First-principles data

GGA-PBEsol run on HfNbSe4 (No. 115) finished: formation energy from the elements = -0.70 eV per atom
GGA-PBEsol run on α-MoNa2O4, +0.5% uniaxial deformation along [001] finished: lowest optical phonon frequency at Γ (imaginary shown as negative) = 111.2 cm-1, mean clamped-ion dielectric constant = 2.937, polarization-averaged long-wavelength refractive index = 1.714, birefringence n∥ − n⊥ relative to the optic axis = 0.003 [experiment: unstrained MoNa2O4 (Fd-3m): refractive index = 1.714 (powder, at 589 nm, grain immersion)]
GGA-PBE run on GeNi2Pt2Si (No. 187) finished: volume per atom = 13.3 Å3/atom
GGA-PBEsol run on Ta2Zr (No. 139), +3% uniaxial deformation along [001] finished: average transverse strain = -1.077 %
PET-OMat-S (machine-learned potential) run on BaO6Ru2Sr (No. 44), applied [001]–[100] shear of +6.75% finished: energy difference ΔE with respect to the unstrained lattice = 10.09 meV/atom, shearing stress (τ) = 4.191 GPa
GGA-PBEsol run on CoO6RuV2 (No. 146), ε_biax = +2% in the (0001) plane, all other strains zero (remark: doubtful) finished: energy difference ΔE with respect to the unstrained lattice = 11.36 meV/atom, ⟨σ∥⟩ (tension positive) = 9.522 GPa
PET-MAD-S 1.6 (machine-learned potential) run on Cu6Sn5 (No. 15), +2% biaxial strain parallel to (001) finished: volume per atom = 18.0 Å3/atom [experiment: unstrained Cu6Sn5 (C2/c): volume = 17.78 Å³/atom (diffraction)]
PBE+D3(BJ) run on SnReS2Se2 (P3m1), +1.5% biaxial strain in the (0001) plane finished: calculated Eg = 0.00 eV
GGA-PBEsol run on HfZrSi2 (Pmm2) finished: electronic DOS in a window of about ±0.4 eV centered on the Fermi energy = 0.407 states/eV per atom
PBE+D3(BJ) run on In3GaSe4 (P3m1) finished: volume per atom = 28.2 Å3/atom
GGA-PBE run on GaSn (No. 194) finished: a-axis lattice constant = 4.412 Å, length of lattice vector c = 5.941 Å, ρ = 6.249 g/cm3, mean NN distance = 2.949 Å
HSE06@PBE run on Ga4S2SeTe (No. 156), -1.6% biaxial strain parallel to (0001) finished: calculated Eg = 0.91 eV